DFT results

| formula | space group | method | volume [Å³ per atom] | observed |
|---|---|---|---|---|
| cristobalite-type aluminum phosphate | No. 82 | hybrid DFT (HSE06) | 16.0 | AlPO4 (P3121): volume 12.86 Å³/atom (diffraction) |